First-principles data

Li2O2 (P-6m2) by HSE06 -> calculated electronic band gap 3.88 eV; vs lab value: Li2O2 (P63/mmc): optical gap 3.0 eV (powder, 295 K, UV/Vis diffuse reflectance)
Nb3ScO6 (P6_322), temperature: 300 by r²SCAN -> lattice contribution to the c-axis thermal conductivity at 300 K from Boltzmann transport theory at the r2SCAN level 11.67 W/(m·K)